DFT results

C3Hf2NZr2 in R-3m, +2.4% biaxial strain in the (0001) plane by DFT (LDA) → density of states within about 0.2 eV of the Fermi level 0.161 states/eV per atom
ordered Sn0.25Ge0.75 in P-4m2 by LAK → volume 27.5 Å³ per atom
BaMn3Sn6 in Cmcm by DFT (PBE) → largest spin moment on one atom 2.580 μB
IrPt3Si4 in Pm by PET-OMat-S (machine-learned potential) → shear modulus (Hill average) 78.66 GPa, Young's modulus (Hill average) 207.0 GPa, Poisson's ratio (Hill average) 0.316, longitudinal speed of sound in a polycrystal 4.883 km/s, transverse speed of sound in a polycrystal 2.533 km/s, elastic Debye temperature 341.8 K
Co3RuSi4 in R3, +2% biaxial strain in the (0001) plane by DFT (PBEsol) → net magnetic moment 0.10 μB per atom
H6Na3O7Ta in R3 by MACE-MPA-0 (machine-learned potential) → bulk modulus 35 GPa
Na6PBi in R-3m by DFT (PBEsol) → lattice constant a 5.157 Å, lattice constant c 25.19 Å, density 3.244 g/cm³, mean distance to the nearest neighbour 3.020 Å, shortest distance from Na to its first shell of neighbours 2.884 Å, longest distance from Na to its first shell of neighbours 3.765 Å
CaO6PbTiZr in Pm, +2% biaxial strain in the (010) plane by MACE-MPA-0+D3(BJ) (machine-learned potential) → energy relative to the unstrained cell 4.124 meV/atom, mean in-plane stress, positive in tension 2.280 GPa
PdSi2Ti in Pmc2_1 by DFT (PBEsol) → volume 14.5 Å³ per atom
ordered Sn0.125Ge0.875 in P3m1, +3% biaxial strain in the (0001) plane, other dimensions held by DFT (PBEsol) → computed band gap 0.00 eV [experiment: Sn0.125Ge0.875 (alloy, Fd-3m): band gap = 0.49 eV (film, 4 K, photoluminescence peak)]
Fe4CoPtNi4 in Pm by DFT (PBEsol) → computed band gap 0.00 eV
CNb in Fm-3m, on the lattice of VC by PET-MAD-S 1.6 (machine-learned potential) (remark: without LO-TO splitting) → highest zone-center phonon frequency 771 cm⁻¹